Cd4At7Cl (P1) by r2SCAN => longitudinal speed of sound in a polycrystal 1.446 km/s, transverse speed of sound in a polycrystal 0.810 km/s, elastic Debye temperature 75.26 K
PbSnOs2V2Li2 (P-4m2) by SOGGA => volume 14.8 Å³ per atom
SrB4O7 (Pmn2_1) by HSE06 => computed widest gap near the Fermi level 9.185 eV, computed gap between filled and empty levels 9.185 eV [experiment: optical gap = 10.33 eV (orthorhombic Pmn21, optical absorption edge)]
Al5CoNb (P4/mmm), V_Al^× (12-fold site), 28-atom cell by OFR2 => density of states within about 0.4 eV of the Fermi level 0.411 states/eV per atom
Ga7P6As (Cm), Se_P (site 1 of 6), 1 in 12 by r2SCAN => lattice constant a 12.88 Å, lattice constant b 3.913 Å, lattice constant c 11.67 Å, mean distance from the doped site to its 4 nearest neighbours 2.544 Å, change in volume per atom 1.601 %
InLiK2As2 (Cmce), (110) slab, 9.9 Å film by PET-MAD-S 1.6 (machine-learned potential) => surface energy 0.53 J/m²
CoZr3Ge2 (Pnma), (001) slab, 10.4 Å film by LDA (remark: doubtful: it includes the strain energy of another functional's geometry) => surface energy 1.94 J/m²
AuKH3 (I4/mmm), Zn_Au (4-fold site), 1 in 8 by LDA (remark: doubtful) => computed widest gap near the Fermi level 0.812 eV
Zn7S4Te3 (R3m), Sb substituting for Te (site 1 of 3), 1 in 9 by optPBE-vdW (remark: doubtful: it includes the strain energy of another functional's geometry) => substitution energy 1.20 eV
Mg8SeTe7 (Pmm2) by PBEsol => volume 32.4 Å³ per atom
ordered Zr1.875Ti0.125Co (Imm2) by OFR2 => density of states within about 0.4 eV of the Fermi level 1.128 states/eV per atom
A15 AuTa3, Zr_Ta, 1 in 24 by HSE06 (remark: doubtful: it includes the strain energy of another functional's geometry) => substitution energy -0.30 eV